Computed values

wolframite-type GaTaO4 in P2/c, +2% biaxial strain in the (001) plane
functional: r2SCAN meta-GGA
mean atomic volume: 10.9 Å3/atom

Cu2HgSiSe4 in I-42m
functional: SCAN
remark: doubtful: it includes the strain energy of another functional's geometry
formation energy: -0.32 eV per atom

TiNbBi in P4/nmm
functional: HSE06 hybrid DFT
computed energy band gap: 0.00 eV

Zn₄SSe₃ in #26
functional: PET-MAD-S 1.6 (machine-learned potential)
energy relative to the ordered Pmn21 structure: 0.689 meV atom⁻¹

SnSSe in I212121
functional: optB88-vdW
remark: doubtful: it relaxed to a cell whose proportions differ from the given one's by over 8%
computed direct gap E_g,dir: 1.295 eV

Li₂Si₃O₇ (lithium trisilicate) in #57, +0.8% uniaxial strain along [100]
functional: HSE06 hybrid DFT
mean atomic volume: 12.1 Å3/atom
experiment: unstrained Li2Si3O7 (Pbcm): volume 11.95 Å³/atom (298 K, diffraction)

Sr₂TaNbN₂O₄ in #103
functional: HSE06 hybrid DFT
energy relative to the ordered I4 structure: -1.597 meV atom⁻¹

FeRhPdMn in I-4m2, at 3 GPa
functional: r2SCAN meta-GGA
remark: doubtful: it relaxed to a cell whose proportions differ from the given one's by over 8%
DOS near E_F (about ±0.2 eV): 0.418 states/eV per atom
average v_F: 4.757 10⁵ m/s
spin polarization P close to the Fermi level: 23.20 %
maximum spin magnetic moment on a single atom: 4.002 μB